DFT results

tetragonal magnesium metagermanate (P4mm), at 1.5 GPa by GW (G₀W₀@LDA) → calculated smallest direct gap 4.670 eV [measured: MgGeO3 (Pbca) at ambient pressure: optical gap = 5.68 eV (polycrystal, 295 K, diffuse reflectance)]
tetragonal SiPb (I-4m2) by RPBE → calculated band gap 0.0 eV
rhombohedral GePb$_{3}$C$_{3}$Sn (R3m) by PET-OMAD-S (machine-learned potential) (remark: without LO-TO splitting) → top optical phonon 591 cm⁻¹
cubic Ba$_{2}$LuNbO$_{6}$ (Fm-3m) by BLYP → calculated smallest direct gap 2.850 eV
Eu2PtAu (Fm-3m), +2.4% biaxial strain in the (001) plane by DFT (PBEsol) → density 12.41 g/cm³, mean distance to the nearest neighbour 3.117 Å, shortest distance from Au to its first shell of neighbours 3.117 Å, longest distance from Au to its first shell of neighbours 3.117 Å, strain normal to the (001) plane -2.830 %
SnIn2Te4, sheet by DFT (r2SCAN) → density of states within about 0.2 eV of the Fermi level 0.214 states/eV per atom
tetragonal Sc$_{3}$AlN$_{4}$ (I4/mmm), +0.5% biaxial strain in the (001) plane by DFT (r2SCAN) → lowest optical phonon at the zone centre (negative if imaginary) -125.0 cm⁻¹
molybdenum trioxide, 2D form by DFT (PBE) → electron affinity 6.6 eV